Calculated properties

When bulk CdIn2Se4 (P-42m) is measured, the band gap is 1.55 eV (photocurrent spectral response in a photoelectrochemical cell). revTPSS predicts that cadmium indium selenide(101) in I-42m, tetragonal (15.9 Å thick film) has a calculated bandgap of 1.02 eV.